Calculated properties

Within r2SCAN and HSE06, the barium copper tungsten oxide Ba2CuWO6 (space group I4/mmm) is found to have a high-frequency relative permittivity of 4.56, a vibrational part of the static dielectric constant of 18.4, a refractive index (RI) of 2.13, an optical birefringence of 0.117, a R (below E_g) of 0.131 and an electronic contribution to the polarizability of 17.5 Å³ per formula unit.
the magnesium zinc titanium oxide MgZn2Ti3O8 (space group C2/m) was studied in HSE06, where its high-frequency relative permittivity equals 5.28, its refractive index (RI) equals 2.30, its optical birefringence equals 0.588, its R (below E_g) equals 0.155 and its electronic contribution to the polarizability equals 21.4 Å³ per formula unit.
Within r2SCAN, LiScGe2O6 (space group P21/c) is found to have a high-frequency relative permittivity of 3.35, a vibrational part of the static dielectric constant of 6.89, a refractive index (RI) of 1.83, an optical birefringence of 0.009, a R (below E_g) of 0.086 and an electronic contribution to the polarizability of 12.3 Å³ per formula unit.
BaCaGeSe4 (space group P21/m) was studied in r2SCAN and r2SCAN+rVV10 (remark: has imaginary modes), where its high-frequency relative permittivity equals 5.61, its refractive index (RI) equals 2.37, its optical birefringence equals 0.060, its R (below E_g) equals 0.165, its electronic contribution to the polarizability equals 28.7 Å³ per formula unit and its ω_LO,max equals 327 1/cm.
Within r2SCAN and r2SCAN+rVV10, the niobium chloride NbCl4 (space group C2/m) is found to have a high-frequency relative permittivity of 4.30, a vibrational part of the static dielectric constant of 2.89, a refractive index (RI) of 2.07, an optical birefringence of 0.526, a R (below E_g) of 0.122 and an electronic contribution to the polarizability of 15.2 Å³ per formula unit.
SiTe2 (space group I-42d) was studied in HSE06, where its high-frequency relative permittivity equals 7.74, its refractive index (RI) equals 2.78, its optical birefringence equals 0.024, its R (below E_g) equals 0.222 and its electronic contribution to the polarizability equals 16.4 Å³ per formula unit.
Within PBEsol+U, Ca2RuO4 (space group Pbca) is found to have a high-frequency relative permittivity of 6.08, a vibrational part of the static dielectric constant of 8.86, a refractive index (RI) of 2.47, an optical birefringence of 0.246, a R (below E_g) of 0.179 and an electronic contribution to the polarizability of 13.2 Å³ per formula unit.
LiGa(SeO3)2 (space group I-42d) was studied in HSE06, where its high-frequency relative permittivity equals 3.01, its refractive index (RI) equals 1.74, its optical birefringence equals 0.061, its R (below E_g) equals 0.072 and its electronic contribution to the polarizability equals 13.2 Å³ per formula unit.
the barium bismuth oxide Ba3Bi2O6 (space group I4/mmm) was studied in r2SCAN, where its high-frequency relative permittivity equals 5.70, its vibrational part of the static dielectric constant equals 72.3, its refractive index (RI) equals 2.39, its optical birefringence equals 0.214, its R (below E_g) equals 0.168 and its electronic contribution to the polarizability equals 31.0 Å³ per formula unit.
Within HSE06, NiRhTeO6 (space group P42nm) is found to have a high-frequency relative permittivity of 6.72, a refractive index (RI) of 2.59, an optical birefringence of 0.090, a R (below E_g) of 0.197 and an electronic contribution to the polarizability of 15.1 Å³ per formula unit.
vacancy-ordered double perovskite Rb2PdBr6 (space group Fm-3m) was studied in r2SCAN and r2SCAN+rVV10, where its high-frequency relative permittivity equals 4.95, its vibrational part of the static dielectric constant equals 2.55, its refractive index (RI) equals 2.23, its optical birefringence equals 0.000, its R (below E_g) equals 0.144 and its electronic contribution to the polarizability equals 37.2 Å³ per formula unit.
BN (space group P-6m2) was studied in HSE06, where its high-frequency relative permittivity equals 3.80, its refractive index (RI) equals 1.95, its optical birefringence equals 0.480, its R (below E_g) equals 0.103 and its electronic contribution to the polarizability equals 2.03 Å³ per formula unit. As measured, BN (cubic (zincblende), F-43m) has a refractive index of 2.117 (at 589 nm, 300 K). As measured, BN (hexagonal layered (hBN), P63/mmc) has a size of the birefringence of 0.9 (single crystal, at 250 nm, optically negative, imaging spectroscopic ellipsometry). As measured, BN (zincblende, F-43m) has an electronic permittivity of 4.5.
the magnesium zinc oxide MgZn2O3 (space group Imm2) was studied in HSE06, where its high-frequency relative permittivity equals 3.37, its refractive index (RI) equals 1.84, its optical birefringence equals 0.015, its R (below E_g) equals 0.087 and its electronic contribution to the polarizability equals 7.47 Å³ per formula unit.
Within r2SCAN, SrBiO2I (space group Cmcm) is found to have a high-frequency relative permittivity of 4.46, a vibrational part of the static dielectric constant of 8.35, a refractive index (RI) of 2.11, an optical birefringence of 0.143, a R (below E_g) of 0.128 and an electronic contribution to the polarizability of 14.9 Å³ per formula unit.
the rubidium sodium titanium fluoride Rb2NaTiF6 (space group Immm) was studied in HSE06, where its high-frequency relative permittivity equals 2.11, its refractive index (RI) equals 1.45, its optical birefringence equals 0.004, its R (below E_g) equals 0.034 and its electronic contribution to the polarizability equals 9.88 Å³ per formula unit.
the bismuth zirconium niobium oxide BiZrNbO6 (space group P-31c) was studied in r2SCAN (remark: has imaginary modes), where its high-frequency relative permittivity equals 5.59, its refractive index (RI) equals 2.37, its optical birefringence equals 0.120, its R (below E_g) equals 0.165, its electronic contribution to the polarizability equals 17.9 Å³ per formula unit and its ω_LO,max equals 694 1/cm.
Within r2SCAN, alpha-CaAlF5 is found to have a high-frequency relative permittivity of 1.96, a vibrational part of the static dielectric constant of 3.73, a refractive index (RI) of 1.40, an optical birefringence of 0.005, a R (below E_g) of 0.028 and an electronic contribution to the polarizability of 5.27 Å³ per formula unit.
the strontium magnesium molybdenum oxide Sr2MgMoO6 (space group I4/m) was studied in r2SCAN, where its high-frequency relative permittivity equals 4.42, its vibrational part of the static dielectric constant equals 19.0, its refractive index (RI) equals 2.10, its optical birefringence equals 0.007, its R (below E_g) equals 0.126 and its electronic contribution to the polarizability equals 15.6 Å³ per formula unit.
Within r2SCAN and HSE06, EuBi2O4I (space group P4/mmm) is found to have a high-frequency relative permittivity of 5.77, a vibrational part of the static dielectric constant of 18.8, a refractive index (RI) of 2.40, an optical birefringence of 0.185, a R (below E_g) of 0.170 and an electronic contribution to the polarizability of 22.1 Å³ per formula unit.
BaMg2Si2O7 (space group C2/c) was studied in r2SCAN, where its high-frequency relative permittivity equals 2.74, its vibrational part of the static dielectric constant equals 6.50, its refractive index (RI) equals 1.66, its optical birefringence equals 0.019, its R (below E_g) equals 0.061 and its electronic contribution to the polarizability equals 13.9 Å³ per formula unit.
Zn3In2Te6 (space group R3) was studied in r2SCAN and r2SCAN+rVV10, where its high-frequency relative permittivity equals 8.37, its vibrational part of the static dielectric constant equals 2.98, its refractive index (RI) equals 2.89, its optical birefringence equals 0.011, its R (below E_g) equals 0.237 and its electronic contribution to the polarizability equals 58.8 Å³ per formula unit.
delafossite AgCrO2 (space group R-3m) was studied in HSE06, where its high-frequency relative permittivity equals 5.93, its refractive index (RI) equals 2.44, its optical birefringence equals 0.110, its R (below E_g) equals 0.175 and its electronic contribution to the polarizability equals 7.14 Å³ per formula unit.
the strontium calcium oxide Sr3CaO4 (space group Cmmm) was studied in r2SCAN, where its high-frequency relative permittivity equals 3.53, its vibrational part of the static dielectric constant equals 14.7, its refractive index (RI) equals 1.88, its optical birefringence equals 0.000, its R (below E_g) equals 0.093 and its electronic contribution to the polarizability equals 14.3 Å³ per formula unit.
Within HSE06, Na8SnSi6O18 (space group R-3m) is found to have a high-frequency relative permittivity of 2.49, a refractive index (RI) of 1.58, an optical birefringence of 0.002, a R (below E_g) of 0.050 and an electronic contribution to the polarizability of 31.3 Å³ per formula unit.